Task: estimate the MS0 result for rhombohedral B₂In₂N₅Sc (R3m) (fixed In₂GaB₂N₅ cell).
Answer: theoretical electronic band gap 1.37 eV

Task: estimate the HSE06+D3 result for C16H28N2O2Zn (C2).
Answer: theoretical electronic band gap 3.96 eV

Task: estimate the r2SCAN result for tetragonal GaLaOSe₂ (P4/nmm).
Answer: theoretical electronic band gap 1.18 eV

Q: What does DD-RSH-CAM give for rock-salt GaN (Fm-3m) (+1.5% (110) biaxial strain)?
A: The theoretical electronic band gap is 2.11 eV.
Experiment gives unstrained GaN (P63mc) a band gap of 3.45 eV (298 K, direct).

Q: What does GW (G₀W₀@PBEsol) give for orthorhombic NO₂SrTa (Ima2) (-3% (001) biaxial strain)?
A: The theoretical electronic band gap is 1.83 eV.
As measured, unstrained NO2SrTa (alloy, I4/mcm) has a band gap of 2.16 eV (diffuse reflectance).

Task: estimate the HSE06 result for rhombohedral HgIn₄Sb₄Te (R3m) (fixed HgIn₄As₄Te cell).
Answer: theoretical electronic band gap 1.05 eV

Q: What does LDA give for monoclinic Ba₂Bi₂O₅ (P2₁/c)?
A: The theoretical electronic band gap is 1.91 eV.

Task: estimate the HSE06 result for cubic InTe (Fm-3m) (+2% [110] uniaxial strain).
Answer: theoretical electronic band gap 0.00 eV
In the lab, unstrained InTe (tetragonal TlSe-type, I4/mcm) shows a band gap of 0.4 eV (77 K, scanning tunnelling spectroscopy).